Simulation summary

[GGA-PBEsol] Tb₂MnCo₃Si₄ in C222, no. 21: net magnetization = 1.19 μ_B/atom
[r2SCAN+D3(BJ)] VTe2 in P63mc: net magnetization = 0.45 μ_B/atom
[HSE] Ba₂MnO₂Cl₂ in I4/mmm, no. 139, keeping the Sr₂MnO₂Cl₂ lattice: net magnetization = 0.71 μ_B/atom
[optB88-vdW] Ni₂Co₃Pd in P6̄m2, no. 187, -1.5% (112̄0) biaxial strain, out-of-plane dimension fixed: net magnetization = 1.12 μ_B/atom
[PBEsol+SOC] Na₂InRhCl₆ in R3, no. 146: net magnetization = 0.20 μ_B/atom
[PBEsol+SOC] RuAg₄ in R3̄m, no. 166, keeping the RuPt₄ lattice (remark: doubtful): net magnetization = 0.12 μ_B/atom
[PBEsol+SOC] Na2CoSnI6 in R3: net magnetization = 0.23 μ_B/atom
[HSE] Na₂MnSnS₄ in I4̄, no. 82, biaxially strained by +3% in the (001) plane: net magnetization = 0.00 μ_B/atom
[r2SCAN+D3(BJ)] 1T-VSe₂, +3% shear deformation between [11̄00] and [112̄0]: net magnetization = 0.36 μ_B/atom
[PBEsol+U] Fr2MoCuI6 in Fm-3m, at 1 GPa (remark: not the ground state): net magnetization = 0.30 μ_B/atom
[r2SCAN+rVV10] Ba₃Mn₂O₅ in Immm, no. 71 (remark: not the ground state): net magnetization = 0.68 μ_B/atom
[vdW-DF-cx] Hf2VS2Se4 in P3m1, on the lattice of Hf2ZrS2Se4: net magnetization = 0.12 μ_B/atom
[PBEsol+SOC] AgFeSb in P4/nmm, no. 129: net magnetization = 0.81 μ_B/atom
[r²SCAN] Mo2VC in P63/mmc, on the lattice of Ti2VC: net magnetization = 0.22 μ_B/atom
[GGA-PBEsol] VCr₃S₆ in R3̄, no. 148 (remark: not the ground state): net magnetization = 0.97 μ_B/atom; vs experiment: V0.25Cr0.75S1.5 (alloy, R-3): saturation moment per atom = 0.092 μB (5 K, SQUID)
[HISS] Ni₃Au₃Pd₂ in C222, no. 21: net magnetization = 0.38 μ_B/atom
[HSE] Rh2PtCoAl4 in R-3m: net magnetization = 0.23 μ_B/atom
[GGA-PBEsol] MnCd₃O₄ in Pmmm, no. 47, keeping the MgCd₃O₄ lattice: net magnetization = 0.61 μ_B/atom
[GGA-PBEsol] Nd3PbN in Pm-3m: net magnetization = 2.19 μ_B/atom
[HSE] FeIr₃ in P4/mmm, no. 123, biaxially strained by +2.25% in the (001) plane: net magnetization = 0.00 μ_B/atom
[PBEsol+SOC] MgMoF6 in R-3: net magnetization = 0.25 μ_B/atom
[BLYP] BiFeO₃ in Pm, no. 6 (remark: not the ground state): net magnetization = 0.96 μ_B/atom; vs experiment: BiFeO3 (perovskite): saturation moment per atom = 0.01 μB (in a saturating field, 5 K, weak ferromagnetism of canted antiferromagnet, epitaxial film, SQUID magnetometry)
[rMS-RPBEl] PrAlO3 in R-3c (remark: doubtful: the cell isn't fully relaxed): net magnetization = 0.40 μ_B/atom
[r²SCAN] Cu3PdNi4 in R-3m: net magnetization = 0.31 μ_B/atom